- ScAgSe₂ in P2₁2₁2₁, No. 19: HSE06 cell volume per atom 22.4 A^3/atom
- Sc₄Se₃Te₃ in C2/m, No. 12: r2SCAN+D3(BJ) cell volume per atom 26.8 A^3/atom
- Ti2CoNiGe2 in Pmc21: r2SCAN+rVV10 cell volume per atom 13.5 A^3/atom
- Rh₃Cu₄Ni in Cmmm, No. 65: PBEsol cell volume per atom 12.2 A^3/atom
- SrMg₅Se₂S₄ in C2, No. 5: PBEsol cell volume per atom 19.8 A^3/atom
- Ca₃PdIn₃Ge₂ in P-62m, No. 189: PBEsol cell volume per atom 22.4 A^3/atom
- Hf₂MoPb in P4/mmm, No. 123: PET-OMat-S (machine-learned potential) (remark: doubtful: it relaxed to a cell whose proportions differ from the given one's by over 8%) cell volume per atom 21.0 A^3/atom
- La₆In₂Al in P-62m, No. 189: r²SCAN cell volume per atom 33.4 A^3/atom
- Y₂PdAuAl₄ in Pm, No. 6: PET-MAD-S 1.6 (machine-learned potential) cell volume per atom 19.1 A^3/atom
- TiPt in Pnma, No. 62: EAM (force field) (remark: doubtful: it relaxed to a cell whose proportions differ from the given one's by over 8%) cell volume per atom 16.2 A^3/atom; vs measured: TiPt (Pm-3m): volume = 16.26 Å³/atom (diffraction)
- CrMnSb₂O₈ in Cmmm, No. 65: r²SCAN (remark: not the ground state) cell volume per atom 11.0 A^3/atom
- NiIn6Bi2 in P-62m: r²SCAN cell volume per atom 25.8 A^3/atom
- PdPt₃Ge₂ in Pmc2₁, No. 26: PBEsol cell volume per atom 15.3 A^3/atom
- Ti₅Nb₄ in Fmmm, No. 69: PET-MAD-S 1.6 (machine-learned potential) (remark: doubtful: it relaxed to a cell whose proportions differ from the given one's by over 8%) cell volume per atom 17.7 A^3/atom
- scheelite-type calcium molybdate: PBEsol cell volume per atom 12.8 A^3/atom; vs measured: volume = 12.99 Å³/atom (298 K, diffraction)
- CoNi₂Cu in R-3m, No. 166: PBEsol cell volume per atom 10.6 A^3/atom